Calculated properties

RuAg2Cu3 in #156 | MACE-MPA-0 (machine-learned potential) (remark: without LO-TO splitting) | top optical phonon: 207 cm-1
Ta2CrGe3C6 in #156, on the lattice of Ta2TiGe3C6 | DFT-r2SCAN | net moment: 0.21 μB/atom
RbVBr6 in #216, +1.5% uniaxial strain along [001] | vdW-DF-cx | energy relative to the unstrained cell: 0.220 meV/atom | uniaxial stress, positive in tension: 0.143 GPa
BaPtO3 in #63 | DFT (LDA) | mean electron mass: 2.22 m_e
Cu2InBO4 in #82 | DFT-r2SCAN | energy of formation: -1.38 eV/atom
CuCoCl3Br in #1 | PET-OMat-S (machine-learned potential) | energy of formation: -0.69 eV/atom
LaMnIn5 in #123, +1% biaxial strain in the (100) plane | PET-OMat-S (machine-learned potential) | energy relative to the unstrained cell: 1.655 meV/atom | mean in-plane stress, positive in tension: 1.011 GPa
La2RhPdB2N2 in #115 | DFT-HSE06 | density of states within about 0.2 eV of the Fermi level: 0.216 states/eV per atom | shear modulus (Hill average): 78.03 GPa | Young's modulus (Hill average): 202.1 GPa | elastic constant C11: 237.1 GPa | elastic constant C12: 119.0 GPa | elastic constant C13: 118.7 GPa
Fe2Co2Al3Si in #123, P4/mmm order with 17% unlike pairs | DFT-PBEsol | density of states within about 0.4 eV of the Fermi level: 0.772 states/eV per atom | spin polarisation near the Fermi level: -30.43 % | largest spin moment on one atom: 0.463 μB | energy relative to the P4/mmm order with 8% unlike pairs: 32.21 meV/atom
ICl3 in #2 | HSE06+D3 | calculated smallest direct gap: 2.997 eV | hole mass (harmonic mean over directions): 2.252 m_e
AsS2 in P-3m1 | r2SCAN+D3(BJ) | energy of formation: -0.06 eV/atom
Mn3STe2 in Imm2, on the lattice of Zn3STe2 | DFT-PBEsol | density of states within about 0.2 eV of the Fermi level: 0.800 states/eV per atom | spin polarisation near the Fermi level: -29.17 % | largest spin moment on one atom: 4.038 μB
Mg2ScSbN4 in Pmn21 | DFT-PBEsol | hole mass (harmonic mean over directions): 1.758 m_e
UIrPb2 in Immm | PET-OMat-S (machine-learned potential) (remark: without LO-TO splitting) | top optical phonon: 182 cm-1
In3B2SbAs4 in #44 | DFT-HSE06 (remark: doubtful: it includes the strain energy of another functional's geometry) | energy of formation: 0.12 eV/atom
MnSnS3 in #11, spins ferromagnetic | rev-vdW-DF2 | net moment: 0.80 μB/atom
zinc blende HgSe, +4.5% shear strain between [001] and [110] | DFT-r2SCAN | energy relative to the unstrained cell: 3.890 meV/atom | shear stress: 0.947 GPa
Zn2GeO4 in R-3, -3% uniaxial strain along [0001] | rigid-ion Morse (force field) (remark: without LO-TO splitting) | top optical phonon: 894 cm-1; vs lab value: unstrained Zn2GeO4 (R-3): highest zone-centre phonon = 802 cm⁻¹ (micro-Raman)
trigonal Se in #152 | MS2 | mean electron mass: 0.24 m_e
Li3NbS2Se2 in #35, -0.8% biaxial strain in the (100) plane | DFT-PBEsol | energy relative to the unstrained cell: 0.336 meV/atom | mean in-plane stress, positive in tension: -0.163 GPa
CaCoAgSi2 in I-4m2, on the lattice of CaCoCuSi2 | DFT-PBEsol | density of states within about 0.2 eV of the Fermi level: 0.667 states/eV per atom | spin polarisation near the Fermi level: -3.49 % | shear modulus (Hill average): 60.11 GPa | Young's modulus (Hill average): 159.7 GPa | elastic constant C11: 208.8 GPa | elastic constant C12: 104.3 GPa
ZrMnRh2 in #123 | DFT-r2SCAN | energy of formation: -0.78 eV/atom
HgInAs in #12 | DFT-HSE06 | calculated band gap: 0.00 eV
Ti2Ta2Nb2C3 in #12 | r2SCAN-L (remark: doubtful: it includes the strain energy of another functional's geometry) | energy of formation: -0.65 eV/atom